Simulation summary

Calculations on the point defect Gd(Ca) in cotunnite-type calcium fluoride (1 in 8) with DFT (PBEsol) yield a lattice constant a of 5.962 Å, a lattice constant b of 3.588 Å, a lattice constant c of 7.005 Å, a mean distance from the doped site to its 7 nearest neighbours of 2.390 Å and a change in volume per atom of 2.405 %.
Calculations on L10 PtCo with r2SCAN meta-GGA yield a lattice constant a of 2.676 Å and a lattice constant c of 3.730 Å. Experiment gives it a = 2.691, c = 3.684 Å (diffraction).
Calculations on Ti substituting for V in Ca3VN3 (Cmcm) (1 in 4) with r2SCAN meta-GGA yield a lattice constant a of 8.565 Å, a lattice constant b of 10.37 Å, a lattice constant c of 5.041 Å, a mean distance from the doped site to its 3 nearest neighbours of 1.899 Å and a change in volume per atom of 1.065 %.
With r2SCAN meta-GGA, we obtain for Al2B4PAs5 (Cm) a lattice constant a of 13.06 Å, a lattice constant b of 3.533 Å and a lattice constant c of 8.729 Å.
With DFT (PBEsol), we obtain for Ti7WSi5Ge3 (Pm) a lattice constant a of 7.522 Å, a lattice constant b of 3.542 Å and a lattice constant c of 8.845 Å.
With HSE06 hybrid DFT, we obtain for Zn2Cd3SSe4 (R3m) a lattice constant a of 4.174 Å, a lattice constant c of 51.49 Å, a density of 5.231 g/cm³, a mean distance to the nearest neighbour of 2.525 Å and a shortest distance between two atoms of 2.463 Å.
Calculations on GaSc5N6 (Pmmm) with r2SCAN meta-GGA yield a lattice constant a of 3.151 Å, a lattice constant b of 4.485 Å and a lattice constant c of 9.407 Å.
Calculations on the point defect Al(Ni) in CuNiPd6 (P4/mmm) (1 in 4) with r2SCAN meta-GGA yield a lattice constant a of 3.843 Å, a lattice constant c of 7.661 Å, a mean distance from the doped site to its 12 nearest neighbours of 2.708 Å and a change in volume per atom of 0.378 %.